Task: estimate the DFT-PBE result for ordered Si0.25Ge0.75O2 in Cmmm.
Answer: volume 9.2 Å³/atom

Q: What does PET-OMat-S (machine-learned potential) give for CuIrPt in F-43m?
A: The volume is 15.8 Å³/atom.

Measurements on CaS (Fm-3m) find a volume of 23.03 Å³/atom (diffraction).
Q: What does revPBE give for B1 calcium sulphide?
A: The volume is 23.9 Å³/atom.

Task: estimate the MACE-MPA-0 (machine-learned potential) result for O6Sn2TiZr in Pmm2 (+3% uniaxial strain along [001]).
Answer: volume 15.3 Å³/atom

Task: estimate the vdW-DF2 result for CuAu-ordered InGaP2 in P-4m2.
Answer: volume 25.7 Å³/atom

Q: What does DFT-PBEsol give for ordered In0.5Ga0.5As in Pmn2_1?
A: The volume is 25.4 Å³/atom.

Task: estimate the MACE-MPA-0 (machine-learned potential) result for Al4CoNiPt2 in Pm.
Answer: volume 13.5 Å³/atom

When GeO2 (P42/mnm) is measured, the volume is 9.20 Å³/atom (diffraction).
Q: What does DFT-PBE give for alpha-cristobalite germania in P4_12_12?
A: The volume is 15.7 Å³/atom.

Task: estimate the DFT-PBE result for C4MgOs2Zr in P4mm (-1% biaxial strain in the (110) plane).
Answer: volume 12.2 Å³/atom

Q: What does PET-OMAD-S (machine-learned potential) give for As5In7PSb in R3m?
A: The volume is 28.7 Å³/atom.

Task: estimate the DFT-PBEsol result for WGe2SiO8 in P3.
Answer: volume 20.2 Å³/atom

Q: What does SevenNet-0 (machine-learned potential) give for Ba3ZrTi2O9 in Pmm2?
A: The volume is 14.2 Å³/atom.

Q: What does DFT-PBE give for BaNbO6SrZr in P4mm (-1.2% biaxial strain in the (100) plane)?
A: The volume is 14.1 Å³/atom.

Task: estimate the PET-MAD-S 1.6 (machine-learned potential) result for Cd3In in Immm.
Answer: volume 23.4 Å³/atom

Task: estimate the MACE-MPA-0 (machine-learned potential) result for O6Sc2SrTi in P4/mmm.
Answer: volume 12.9 Å³/atom

When Na3Sb (P63/mmc) is measured, the volume is 29.48 Å³/atom (diffraction).
Task: estimate the DFT-PBEsol result for hexagonal Na3Sb in P63/mmc.
Answer: volume 28.7 Å³/atom

Task: estimate the PET-OMAD-S (machine-learned potential) result for ordered ZnS0.75Se0.25 in P3m1 (+0.5% biaxial strain in the (0001) plane).
Answer: volume 20.1 Å³/atom

Task: estimate the MACE-MPA-0 (machine-learned potential) result for N2OTi2 in Cc.
Answer: volume 10.7 Å³/atom

Task: estimate the DFT (r2SCAN) result for N5Nb3TaV in Cm.
Answer: volume 10.4 Å³/atom

Q: What does MACE-MPA-0 (machine-learned potential) give for Be10CdO12Zn in P1?
A: The volume is 8.2 Å³/atom.

Task: estimate the DFT (r2SCAN) result for TiNbCo6 in P4/mmm (-1.5% biaxial strain in the (001) plane).
Answer: volume 11.2 Å³/atom

Experimentally, WN (P-6m2) has a volume of 10.23 Å³/atom (diffraction).
Task: estimate the SCAN result for δ-tungsten mononitride.
Answer: volume 10.1 Å³/atom

Q: What does DFT-PBE give for FeB-type titanium monosilicide in Pnma?
A: The volume is 14.9 Å³/atom.

Q: What does PBE+U give for CdGdRbSe3 in Cmcm?
A: The volume is 31.9 Å³/atom.

Task: estimate the SCAN result for ordered Sn0.5Si0.5O2 in Cmmm.
Answer: volume 9.8 Å³/atom

Task: estimate the PET-OMat-S (machine-learned potential) result for CGe3HfSi3 in Pmm2.
Answer: volume 20.0 Å³/atom

Task: estimate the DFT (r2SCAN) result for C4Hf6N3Nb in R3m (-2% biaxial strain in the (11-20) plane).
Answer: volume 11.7 Å³/atom

Task: estimate the PET-OMAD-S (machine-learned potential) result for Cu2Zn in I4/mmm.
Answer: volume 12.0 Å³/atom

Q: What does PET-MAD-S 1.6 (machine-learned potential) give for PbSnSSe in P4/mmm?
A: The volume is 27.2 Å³/atom.

Task: estimate the PET-OMat-S (machine-learned potential) result for ordered Si0.5Ge0.2Sn0.3 in R3m (at 1.5 GPa).
Answer: volume 24.7 Å³/atom

Q: What does SevenNet-0+D3(BJ) (machine-learned potential) give for ordered W0.5Mo0.5S2 in P-3m1 (-0.5% biaxial strain in the (0001) plane)?
A: The volume is 17.0 Å³/atom.

Q: What does MACE-MPA-0+D3(BJ) (machine-learned potential) give for MgS3Zn2 in P3m1?
A: The volume is 20.5 Å³/atom.